Computed values

At the PET-OMat-S (machine-learned potential) level, monoclinic Ga₂InN₃ in P2₁/m, no. 11 shows an enthalpy of formation of 0.02 eV atom⁻¹.
At the rev-vdW-DF2 level, a two-dimensional structure of trigonal HfSTe in P3m1, no. 156 (1 layer) shows an enthalpy of formation of -1.28 eV atom⁻¹.
At the MS2 level, TiSnSi2O8 in P3 (remark: doubtful: it includes the strain energy of another functional's geometry) shows an enthalpy of formation of -2.55 eV atom⁻¹.
According to DFT (r2SCAN), orthorhombic Ta₃B₄ in Immm, no. 71 (remark: doubtful: it includes the strain energy of another functional's geometry) has an enthalpy of formation of -0.81 eV atom⁻¹.
At the PET-OMat-S (machine-learned potential) level, orthorhombic RuIrPtNiAl₄ in Pmmm, no. 47 shows an enthalpy of formation of -0.84 eV atom⁻¹.
According to RPBE, tetragonal Ti₄CN in I-4m2, no. 119 (remark: doubtful: it includes the strain energy of another functional's geometry) has an enthalpy of formation of -0.89 eV atom⁻¹.
According to DFT-PBE, trigonal CaPbMg₄S₆O₂₄ in P-3, no. 147 has an enthalpy of formation of -1.93 eV atom⁻¹.
At the PBE+D3 level, rhombohedral GaSbSe₂Te in R3m, no. 160 (remark: doubtful: it includes the strain energy of another functional's geometry) shows an enthalpy of formation of -0.26 eV atom⁻¹.
At the rev-vdW-DF2 level, orthorhombic Zn₃WN₄ in Pmn2₁, no. 31 shows an enthalpy of formation of -0.43 eV atom⁻¹.
At the DFT (r2SCAN) level, rhombohedral BaSrZr₂O₆ in R3m, no. 160 shows an enthalpy of formation of -3.57 eV atom⁻¹.
At the PBE+D3(BJ) level, a two-dimensional structure of Ga₄Te₂SeS (remark: doubtful: it includes the strain energy of another functional's geometry) shows an enthalpy of formation of -0.38 eV atom⁻¹.
Experimentally, KNbO3 (orthorhombic perovskite, Amm2) has a formation enthalpy of -1336 kJ/mol (powder, 298 K, oxide melt solution calorimetry with thermochemical cycle). At the PW91 level, KNbO3 in Pm-3m (remark: doubtful: it includes the strain energy of another functional's geometry) shows an enthalpy of formation of -2.59 eV atom⁻¹.
According to PET-OMat-S (machine-learned potential), monoclinic IrPtSi₂ in P2₁/m, no. 11 has an enthalpy of formation of -0.73 eV atom⁻¹.
At the DFT-PBEsol level, monoclinic In₃P₂As in Pm, no. 6 shows an enthalpy of formation of -0.20 eV atom⁻¹.
According to DFT-PBE, hexagonal CsTiBr₃ in P6₃/mmc, no. 194 (remark: doubtful: it includes the strain energy of another functional's geometry) has an enthalpy of formation of -1.53 eV atom⁻¹.
According to DFT-PBEsol, orthorhombic LiMgF₃ in Cmcm, no. 63 has an enthalpy of formation of -3.25 eV atom⁻¹.
According to PBE+D3(BJ), monoclinic Sb₄P₃Cl₃ in Pm, no. 6 has an enthalpy of formation of -0.20 eV atom⁻¹.
At the DFT-PBE level, tetragonal ScSi₂TaO₈ in I-4m2, no. 119 shows an enthalpy of formation of -2.95 eV atom⁻¹.
According to DFT (LDA), orthorhombic CoCu₂S₄ in Imma, no. 74 (remark: doubtful: it includes the strain energy of another functional's geometry) has an enthalpy of formation of -0.40 eV atom⁻¹.
According to PET-MAD-S 1.6 (machine-learned potential), tetragonal YScN₂ in P4/mmm, no. 123 has an enthalpy of formation of -2.02 eV atom⁻¹.
In the lab, Ag0.5Au0.5 (alloy, Fm-3m) shows a formation enthalpy of -0.95 kcal/mol (solid solution). According to DFT-PBE, tetragonal AgAu in P4/mmm, no. 123 (remark: doubtful: it includes the strain energy of another functional's geometry) has an enthalpy of formation of -0.04 eV atom⁻¹.
At the DFT (r2SCAN) level, SrCa2F6 in P-3m1 shows an enthalpy of formation of -4.23 eV atom⁻¹.
According to PET-MAD-S 1.6 (machine-learned potential), tetragonal Ti₂NbN₃ in I4/mmm, no. 139 has an enthalpy of formation of -1.70 eV atom⁻¹.
According to SevenNet-l3i5 (machine-learned potential), VSnS4 in C2/m (remark: doubtful: it includes the strain energy of another functional's geometry) has an enthalpy of formation of -0.52 eV atom⁻¹.
According to DFT (LDA), SrSnP in P4/nmm (remark: doubtful: it includes the strain energy of another functional's geometry) has an enthalpy of formation of -0.78 eV atom⁻¹.
At the MACE-MPA-0+D3(BJ) (machine-learned potential) level, monoclinic MgSc₃In₃HfO₁₂ in C2, no. 5 shows an enthalpy of formation of -2.74 eV atom⁻¹.
According to DFT (r2SCAN), monoclinic SnGeSi₆O₁₆ in C2, no. 5 (remark: doubtful: it includes the strain energy of another functional's geometry) has an enthalpy of formation of -2.68 eV atom⁻¹.
According to PBE+D4, a two-dimensional structure of monoclinic In₃GaSe₃S in Cm, no. 8 (1 layer) (remark: doubtful: it includes the strain energy of another functional's geometry) has an enthalpy of formation of -0.45 eV atom⁻¹.
According to PBE+D3(BJ), a sheet of ReMoS2Se2 in C2/m (1 layer) has an enthalpy of formation of -0.46 eV atom⁻¹.
At the SevenNet-0 (machine-learned potential) level, tetragonal Ca₂ZrRuO₆ in I4/m, no. 87 shows an enthalpy of formation of -2.49 eV atom⁻¹.
At the DFT-PBEsol level, MnFeNi in I4mm (remark: doubtful) shows an enthalpy of formation of 0.01 eV atom⁻¹.
In the lab, SiO2 (P42/mnm) shows a formation enthalpy of -874.4 kJ/mol (stishovite, 298 K). According to DFT (r2SCAN), stishovite (SiO2) in P42/mnm has an enthalpy of formation of -2.88 eV atom⁻¹.